DFT results

[DFT (PBEsol)] TaCo2Al in Fm-3m, -2% biaxial strain in the (110) plane: density of states within about 0.2 eV of the Fermi energy = 0.551 states/eV per atom, average Fermi velocity = 2.619 10⁵ m/s, spin polarization P close to the Fermi level = 3.72 %, maximum site-projected spin moment = 0.917 μ_B, MAE per atom (> 0 for easy axis) = 0.049 meV per atom, magneto-crystalline anisotropy energy (MAE) per volume (positive values favour an easy axis) = 0.636 MJ/m³; vs expt.: unstrained TaCo2Al (Fm-3m): ordered moment = 0.75 μB (for Co)
[HSE06 hybrid DFT] Al5PdTb in P4/mmm: density of states within about 0.2 eV of the Fermi energy = 0.262 states/eV per atom, spin polarization P close to the Fermi level = -2.84 %, Hill-averaged shear modulus GH = 67.43 GPa, Young's modulus (Voigt–Reuss–Hill average) = 163.6 GPa, C11 = 203.9 GPa, C12 = 21.99 GPa
[OFR2] Cr in Im-3m, biaxial ε∥ = +1%, (001) plane: density of states within about 0.2 eV of the Fermi energy = 0.665 states/eV per atom, average Fermi velocity = 5.362 10⁵ m/s, E(ε) − E(0) = 3.981 meV per atom, avg. in-plane stress (+ = tension) = 5.792 GPa
[HSE06+D3(BJ)] Sb2S2Se in R-3m: formation energy = -0.3 eV atom⁻¹
[r2SCAN meta-GGA] Ga5InN5As in P3m1: density of states within about 0.4 eV of the Fermi energy = 0.093 states/eV per atom
[EAM (force field)] Ni2PtCo in P4/mmm: C44 = 96.62 GPa, Poisson's ratio (Voigt–Reuss–Hill average) = 0.359, longitudinal wave speed cL in a polycrystal = 4.656 km/s, transverse sound velocity vt of the polycrystalline aggregate = 2.184 km/s, Debye temperature derived from elastic moduli = 323.6 K
[v2-sregTM] Cu3AlCo3 in Imm2: net spin moment = 0.7 Bohr magnetons per atom
[TPSS] Ag2BaAs2 in I4/mmm: density of states within about 0.2 eV of the Fermi energy = 0.397 states/eV per atom
[DFT (PBEsol)] Pb2ScTaO6 in Pmm2 (remark: doubtful): orientationally averaged effective hole mass (harmonic average) = 0.527 mₑ
[BEEF-vdW] Au2La3CaSi2 in P1 (remark: doubtful: it includes the strain energy of another functional's geometry): formation energy = -0.7 eV atom⁻¹
[r2SCAN meta-GGA] SnNi6Sr2 in C2/m: volume = 17 Å³ per atom
[DFT (PBEsol)] CoSr2N2O8 in C2/m, pressurized to 4 GPa: net spin moment = 0.1 Bohr magnetons per atom
[PET-MAD-S 1.6 (machine-learned potential)] ordered Hf0.5Zr0.5B in P4/mmm, constrained to the HfZrC2 lattice (remark: without LO-TO splitting): highest optical phonon frequency at Γ = 553 1/cm
[DFT (PBEsol)] Rh3IrAl4 in P4/mmm, at 2.5 GPa: density of states within about 0.2 eV of the Fermi energy = 0.285 states/eV per atom
[r²SCAN+rVV10] CoCeSi in P4/nmm, uniaxially strained by +1.5% along [001], zero transverse strain: density of states within about 0.2 eV of the Fermi energy = 0.986 states/eV per atom, spin polarization P close to the Fermi level = 80.85 %, maximum site-projected spin moment = 0.692 μ_B
[r2SCAN meta-GGA] Cr4BC in I422: formation energy = 0.0 eV atom⁻¹